monoclinic ordered BiSbSe₁.₅Te₁.₅ in Pm, No. 6 by PBE+D3(BJ) (remark: without LO-TO splitting) -> maximum zone-center phonon frequency (no LO-TO splitting) 173 1/cm
tetragonal BaSrBiSb₅ in P4/mmm, No. 123 by GGA-PBEsol -> mass density 7.364 g cm⁻³, mean nearest-neighbor separation 3.423 Å, cell parameter a 4.980 Å, lattice parameter c 9.482 Å, average distance from Bi to its 12 nearest neighbors 3.446 Å, average distance from Sb to its 12 nearest neighbors 3.470 Å
Ti2CSi in Pmn21 by PW91 (remark: doubtful: it includes the strain energy of another functional's geometry) -> enthalpy of formation -0.53 eV per atom
trigonal ordered InSe₀.₅S₀.₅ in P3m1, No. 156 by GLLB-SC -> me* 0.14 m0
LaYTe6 in Amm2, sheet, 1 layer by GGA-PBE -> work function Φ 5.04 eV
rhombohedral Ti₄CN₃ in R3̄m, No. 166, C_N⁰ (site 2 of 2), 32-atom cell by GGA-PBEsol -> average nearest-neighbor outward relaxation at the defect site -0.006 Å, greatest distance moved by any host atom 0.015 Å
cubic chromium in Im3̄m, No. 229 by GGA-PBE (remark: doubtful) -> cell parameter a 2.848 Å, mass density 7.478 g cm⁻³, mean nearest-neighbor separation 2.466 Å, shortest interatomic distance d_min 2.466 Å [measured: a = 2.88 Å (bulk), density = 7.2 g/cm³ (bcc)]
rhombohedral ordered GaP₀.₅As₀.₅ in R3m, No. 160, Ga_P⁰ (site 1 of 2), 32-atom cell by WC (remark: doubtful) -> total spin moment per cell 0.000 μB
monoclinic ordered W₀.₅Mo₀.₅S₂ in Cm, No. 8, two-dimensional structure, 2 layers by HSE06@PBE -> calculated smallest direct gap 2.192 eV [measured: bulk W0.5Mo0.5S2 (alloy, 2H, P63/mmc): smallest direct gap = 1.94 eV (80 K, reflectance spectroscopy)]
(112̄0) trigonal MgCuZnO₃ surface in P3m1, No. 156, 6.4 Å film by GGA-PBEsol -> near-Fermi-level density of states (DOS, window half-width ≈ 0.2 eV) 0.427 states/eV per atom, spin polarisation near the Fermi level -65.47 %, largest local spin magnetic moment μ_spin 0.545 μB
trigonal ordered SnS₁.₅Se₀.₅ in P3m1, No. 156, S_Sn⁰ (site 2 of 4), 36-atom cell by PBE0@PBE -> calculated max. energy gap near EF 2.090 eV, calculated gap between the highest occupied and lowest unoccupied levels 2.090 eV
trigonal H₂P₂ZrO₆ in P3̄m1, No. 164, two-dimensional structure, 2 layers by LDA -> cleavage energy Ecl 0.23 J/m2
triclinic ordered Sn₀.₂₅Ge₀.₂₅Si₀.₅O₂ in P1, No. 1 by LDA (remark: doubtful) -> reciprocal of the direction-averaged inverse hole effective mass 3.539 m0
monoclinic InTaS₂Se₂ in P2₁/c, No. 14, As_S, 25% As by r²SCAN (remark: doubtful: the average over energy may be far from the value at the Fermi level itself, and can even change the other way) -> near-Fermi-level density of states (DOS, window half-width ≈ 0.4 eV) 0.307 states/eV per atom
(0 1 0) monoclinic ordered Hf₀.₅Zr₀.₅O₂ surface in P2₁/c, No. 14, 4.8 Å film by LDA -> electron affinity 3.45 eV
4H-tin diselenide, Hᵢ⁰, under -3% of biaxial strain in the (0001) plane, 24-atom cell by PBE+D3(BJ) -> greatest distance moved by any host atom 0.391 Å